Compound & Symmetry & measured & Theory & Remark & μ_spin(V) [μB] \\
\hline
A15 trivanadium silicide & - & - & r2SCAN+rVV10 & - & 0.18 \\
L21 Ni₂VSn & - & - & revPBE+D3 & - & 0.97 \\
V4O7 & P-1 & - & vdW-DF-cx & - & 1.23 \\
NaV₂O₄ & C2/c & - & HSEsol & - & 1.14 \\
1T-vanadium diselenide & - & - & rVV10 & - & 0.80 \\
calcite-type vanadium borate & R3̄c & - & HSEsol & - & 1.58 \\
α-VIr & - & - & vdW-DF3-opt2 & - & 0.00 \\
full-Heusler Ru₂VGe & - & - & r²SCAN & - & 1.04 \\
C15 HfV2 & Fd-3m & - & revPBE & - & 0.24 \\
Pb₂(VO)₃(SeO₃)₅ & Pnma & - & RPBE & it relaxed far from the starting structure & 0.67 \\
corundum-type V2O3 & R-3c & ordered moment = 1.2 μB (for V) & revTPSS & - & 1.20 \\
C40 vanadium disilicide & - & - & r2SCAN+D3 & - & 0.16 \\
rock-salt VO & Fm-3m & - & LDA & - & 1.23 \\
L21 Ru₂VSi & - & - & RPBE & - & 0.86 \\
VAu₂ & Cmcm & - & HSEsol & - & 2.32 \\
1T-vanadium dichloride & - & - & vdW-DF3-opt2 & - & 2.25 \\
D022 VAl3 & I4/mmm & - & BEEF-vdW & - & 0.00 \\
V₂CAs MAX phase & - & - & HSE & - & 0.00 \\
LaVI₅O₁₆ & P2₁/c & - & HSEsol & - & 0.70 \\
Rh₂VSn & I4/mmm & - & HSE06+D3 & - & 1.98 \\
lacunar spinel AlV₄S₈ & F4̄3m & - & r2SCAN+D4 & - & 1.15 \\
vanadyl molybdate & P4/n & ordered moment = 0.41 μB (for V, 2 K, neutron powder diffraction) & SCAN & - & 0.62 \\
vanadium(III) oxide chloride & Pmmn & ordered moment = 1.3 μB (for V, roughly, at 2 K, by neutron diffraction, on a powder) & r2SCAN+D3 & - & 1.48 \\
A15 vanadium-gallium & - & - & HSEsol & - & 1.65 \\